Computed values

rev-vdW-DF2 gives B20 CoGe a bulk modulus B of 161 GPa.
As measured, unstrained Si (phase not stated) has a hole mass of 0.16 m_e (smallest effective mass). GGA-PBEsol predicts that 4H-Si (+1% biaxial strain in the (11-20) plane) has a reciprocal of the direction-averaged inverse hole effective mass of 0.276 m₀, a ΔE vs. the undeformed cell of 2.560 meV per atom and a mean in-plane stress σ$_∥$ (positive = tensile) of 2.036 GPa.
PET-MAD-S 1.6 (machine-learned potential) predicts that Hf3ZrO8 in P-4m2 (-0.8% biaxial strain in the (100) plane) has a ΔE vs. the undeformed cell of 1.294 meV per atom and a mean in-plane stress σ$_∥$ (positive = tensile) of -2.478 GPa.
Measurements on HfO2 (P21/c) at ambient pressure find a volume of 11.53 Å³/atom (diffraction). GGA-PBEsol predicts that t-HfO$_2$ (at 12 GPa) has a volume per atom of 10.2 Å³/atom.
r²SCAN predicts that rhombohedral NaLiTa$_2$O$_6$ in #155 has a reciprocal of the direction-averaged inverse hole effective mass of 2.415 m₀.
GGA-PBEsol predicts that tetragonal TaRhCo$_2$ in #123 has a lowest zone-center optical phonon frequency (negative if imaginary) of 138.9 cm⁻¹.
GGA-PBEsol gives a two-dimensional crystal of GaTe a calculated minimum direct energy gap of 1.650 eV.
GGA-PBEsol predicts that KTlAl2H8 in Cmmm (remark: without LO-TO splitting) has a highest phonon wavenumber at q = 0 (without LO–TO splitting) of 1824 cm⁻¹.
GGA-PBEsol predicts that orthorhombic Pt$_2$AgCu$_5$ in #65 has a longest Ag–X distance (X = first-shell neighbor) of 2.745 angstrom.
PET-MAD-S 1.6 (machine-learned potential) predicts that tetragonal ordered Sc$_{0.75}$Al$_{0.25}$N in #139 (+1% biaxial strain in the (001) plane) has a lowest zone-center optical phonon frequency (negative if imaginary) of -106.6 cm⁻¹.
GGA-PBE gives a two-dimensional crystal of ZrTiS$_2$Se$_2$ (+2% uniaxial strain in its plane, at right angles to a shortest lattice vector, other dimensions held) an IP of 5.67 eV.
GGA-PBEsol predicts that BaGeO3 in Amm2 has a formation energy from the elements of -2.19 eV per atom.
In the lab, HfSe2 (P-3m1) shows a band gap of 1.13 eV (CdI2 type, indirect, optical absorption). GW (G0W0 from PBE) predicts that 1T-HfSe$_2$ in #164 has a calculated electronic band gap of 0.89 eV.
Experimentally, unstrained MnBr2 (CdI2 type, P-3m1) has an ordered moment of 5 μB (for Mn). r²SCAN+rVV10 gives monoclinic MnBr$_2$ in #12 (+1.6% biaxial strain in the (001) plane) a largest atomic spin magnetic moment of 4.509 μ_B, a ΔE vs. the undeformed cell of 2.993 meV per atom and a mean in-plane stress σ$_∥$ (positive = tensile) of 1.101 GPa.
PET-OMAD-S (machine-learned potential) predicts that tetragonal Ba$_2$TiZrO$_6$ in #123 has a volume per atom of 13.6 Å³/atom.
Measurements on Ni0.5Pt0.5 (alloy, Fm-3m) find an ordered moment of 0.28 μB (for Ni, magnetic diffuse neutron scattering). revPBE predicts that L10 NiPt has a DOS near E$_F$ (about ±0.2 eV) of 1.391 states/eV per atom, a mean carrier speed at the Fermi energy of 3.267 10⁵ m/s, a spin polarization around the Fermi energy of -57.53 % and a largest atomic spin magnetic moment of 0.746 μ_B.
PET-OMat-S (machine-learned potential) gives hexagonal RhCo$_3$ in #187 (+3.6% uniaxial strain along [0001], other dimensions held) a ΔE vs. the undeformed cell of 16.07 meV per atom and a uniaxial normal stress (compression negative) of 11.75 GPa.
GGA-PBE predicts that Pb8SeTe7 in C2/m (-1.6% uniaxial strain along [010]) has a volume per atom of 34.5 Å³/atom.
RPBE gives SnPbSi6 in R3m a calculated electronic band gap of 0.00 eV.
In the lab, RbF (Fm-3m) shows a band gap of 10.3 eV (NaCl structure). HSE06@PBE predicts that rock-salt RbF in Fm-3m has a calculated electronic band gap of 7.56 eV.
GGA-PBE gives monoclinic ordered GaAs$_{0.6}$Sb$_{0.4}$ in #8 a shortest center-to-vertex distance in the As coordination polyhedron of 2.496 angstrom and a longest As–X distance (X = first-shell neighbor) of 2.534 angstrom.
PET-OMat-S (machine-learned potential) predicts that hexagonal Ti$_4$AlGeC$_2$ in #187 has a polycrystalline shear modulus in the Voigt-Reuss-Hill approximation of 109.3 GPa, an E$_{VRH}$ of 261.5 GPa, an elastic stiffness coefficient c$_{11}$ of 288.7 GPa, an elastic stiffness coefficient c$_{12}$ of 82.09 GPa, an elastic stiffness coefficient c$_{13}$ of 62.98 GPa and an elastic stiffness coefficient c$_{33}$ of 298.6 GPa.
GGA-PBE predicts that cubic LiGaF$_4$ in #215 (remark: without LO-TO splitting) has a highest phonon wavenumber at q = 0 (without LO–TO splitting) of 598 cm⁻¹.
GGA-PBEsol predicts that trigonal VZrTiN$_3$ in #156 has a DOS near E$_F$ (about ±0.2 eV) of 0.495 states/eV per atom.